Compound, Space group, Theory, Mean atomic volume [A^3/atom], experiment
calomel (HgCl), -, optB86b-vdW, 27.6, volume = 27.35 Å³/atom (diffraction)
GdFeO3, Pnma, AM05, 10.8, volume = 11.50 Å³/atom (diffraction)